When the (100) Mg2SnSiN4 surface (No. 82) (t_film = 11.8 Å) is calculated with PBEsol, the computed band gap is 0.18 eV. In experiments on BN (hexagonal, trilayer, P63/mmc), the band gap is 6.2 eV (few layers, doped, 3 layers, 4.7 K, scanning tunnelling spectroscopy). We ran LDA (VWN) on a freestanding sheet of boron nitride (No. 42) (1 monolayer) and found that its computed band gap is 4.55 eV. When ScY2AlO6 (No. 187) is calculated with HSEsol, the computed band gap is 4.81 eV. When a sheet of MoReS4 (Pm) (3 layers) is calculated with optB86b-vdW, the computed band gap is 0.00 eV. We ran LDA on Sn2SiGe7 (No. 8) and found that its computed band gap is 0.00 eV. We ran HSE06@PBE on the (11-20) CaFCl surface (No. 194) (t_film = 5.9 Å) and found that its computed band gap is 6.40 eV. We ran PBE on a (110)-oriented film of iron mononitride (ca. 9 Å thick) and found that its computed band gap is 0.00 eV. When the (100) SnGeO4 surface (No. 65) (t_film = 6.5 Å) is calculated with PBE+D3(BJ), the computed band gap is 1.12 eV.